First-principles data

| Formula | Symmetry | Method | Calculated direct band gap [eV] | experiment |
|---|---|---|---|---|
| AgHf2BO6 | P-1 | r²SCAN | 1.90 | - |
| Sr3Sc2O5Se | P4/mmm | HSE | 4.27 | - |
| TeSe | P1 | HSE | 1.09 | Se0.5Te0.5 (alloy, P3121): optical gap 0.75 eV (approximate, nominal composition, optical absorption) |
| MgZn3S4 | I4/mmm | HSE | 1.74 | Zn0.75Mg0.25S (alloy, P63mc): band gap 3.95 eV (film, 300 K, optical transmission) |